Calculated properties

We ran LAK on RuNiPt₂ (space group P4/mmm) (lattice fixed to that of RuNiCu₂) and found that its electronic density of states near the Fermi level (within about 0.2 eV) is 1.075 states/eV per atom, its average band velocity magnitude at EF is 3.257 10⁵ m/s, its spin polarisation near the Fermi level is -48.19 % and its maximum local spin moment is 1.436 Bohr magnetons.
We ran PBE on Al2PAs (space group P-4m2) and found that its electron band mass is 0.30 m0.
We ran MACE-MPA-0 (machine-learned potential) on V₂HF (space group P4̄m2) (remark: doubtful: it relaxed to a cell whose proportions differ from the given one's by over 8%) and found that its c44 is 40.65 GPa, its Poisson's ratio (Hill) is 0.356, its longitudinal wave velocity of the polycrystalline aggregate is 6.321 km/s, its transverse sound velocity vt of the polycrystalline aggregate is 2.987 km/s and its elastic-constant Debye temperature TD is 419.4 K.
We ran GFN1-xTB (tight binding) on In₂GaAlN₄ (space group Cm) and found that its volume is 15 Å^3/atom.
We ran LAK on Ru3NiSi8 (space group R-3m) and found that its electronic density of states near the Fermi level (within about 0.4 eV) is 0.383 states/eV per atom.
When InGa2P3 (space group Imm2) (+2% biaxial strain in the (001) plane) is calculated with PBEsol, the volume is 22 Å^3/atom.
When Ag₄Bi₃Sb (space group P6̄m2) is calculated with PBEsol, the volume is 24 Å^3/atom.
We ran r2SCAN on TiGeO₄ (space group F4̄3m) (at a pressure of 3 GPa) and found that its lattice parameter a is 8.090 Å, its ρ is 2.314 g/cc, its minimum first-shell distance around Ti is 1.783 Å, its d_max from Ti to its first coordination shell is 1.783 Å and its volume change is -2.628 %.
When TmCo₂C (space group P6₂22) is calculated with PBE, the enthalpy of formation is -0.3 eV/atom.
We ran PBE on Al4Te (space group P42/nmc) (remark: doubtful: it includes the strain energy of another functional's geometry) and found that its enthalpy of formation is 0.2 eV/atom.
When HfNi3Si3Ge (space group Pm) is calculated with PET-OMat-S (machine-learned potential), the frequency of the lowest Γ-point optical mode (negative values denote imaginary frequencies) is 68.57 cm-1.
We ran r2SCAN on wurtzite InN (space group P63mc) and found that its c44 is 50.60 GPa, its Poisson's ratio (Hill) is 0.317, its HV (empirical estimate) is 8.566 GPa, its longitudinal wave velocity of the polycrystalline aggregate is 5.559 km/s, its transverse sound velocity vt of the polycrystalline aggregate is 2.881 km/s and its elastic-constant Debye temperature TD is 383.8 K. Experimentally, InN (P63mc) has a Vickers hardness of 11.2 GPa and a Debye temperature of 660 K (calorimetric, fit over narrow temperature range, heat capacity Debye fit). Experimentally, InN (P63mc) has a C44 of 55 GPa (film, grazing-incidence inelastic x-ray scattering).
When gahnite (ZnAl₂O₄) ((001)-plane biaxial strain: -1.6%) is calculated with rigid-ion Morse (force field), the volume is 9 Å^3/atom. In experiments on unstrained ZnAl2O4 (Fd-3m), the volume is 9.44 Å³/atom (diffraction).
When RbAsF6 (space group R-3) (on the lattice of KAsF6) is calculated with PBE, the GH is 8.69 GPa, the Hill-averaged Young's modulus is 22.64 GPa, the c11 is 31.84 GPa, the c12 is 11.21 GPa and the c13 is 9.07 GPa.
When an isolated sheet of WMoSe₄ (uniaxial Δa/a0 = +0.75%, with a the shortest lattice vector) is calculated with revPBE (remark: doubtful), the electron band mass is 0.47 m0.
When Na₂MnNiO₄ (space group I4̄m2) ((100)-plane biaxial strain: -2.4%) is calculated with PBEsol, the net magnetic moment μ is 0.4 μ_B/atom.
When Fe5Co3PtNi (space group Amm2) is calculated with PBE (remark: doubtful: it includes the strain energy of another functional's geometry), the enthalpy of formation is 0.0 eV/atom.
When NaAuTe (space group P6₃/mmc) is calculated with PBE, the enthalpy of formation is -0.5 eV/atom.
When LiNb2O5 (space group Pnma) (on the lattice of LiV2O5) is calculated with PBEsol (remark: doubtful: a missing or small moment may come from starting with too little spin, or none), the computed E_gap is 0.0 eV.
We ran PBE on AgHgAsS₃ (space group Cc) ((001)-plane biaxial strain: +1%) and found that its hole effective mass (harmonic mean over directions) is 1.198 m0, its E_strain is 0.872 meV atom⁻¹ and its average of the two in-plane principal stresses (tension taken as positive) is 0.708 GPa.
We ran PET-OMat-S (machine-learned potential) on Sn3Ge3N8 (space group R3) and found that its c44 is 51.24 GPa, its Poisson's ratio (Hill) is 0.300, its HV (empirical estimate) is 8.526 GPa, its longitudinal wave velocity of the polycrystalline aggregate is 5.739 km/s, its transverse sound velocity vt of the polycrystalline aggregate is 3.069 km/s and its elastic-constant Debye temperature TD is 427.8 K.
We ran PBEsol on ScBi₂FeO₆ (space group R3) (-1.5% [0001] uniaxial strain) (remark: not the ground state) and found that its maximum local spin moment is 3.682 Bohr magnetons, its E_strain is 1.087 meV atom⁻¹ and its stress along the uniaxial loading direction (positive for tension) is -1.777 GPa.
When HfNiSn half-Heusler is calculated with PET-OMat-S (machine-learned potential), the frequency of the lowest Γ-point optical mode (negative values denote imaginary frequencies) is 167.3 cm-1.
We ran PW91 on wurtzite GaN (space group P63mc) and found that its ε(0) is 11. Measurements on it find a static permittivity of 8.9 (2H).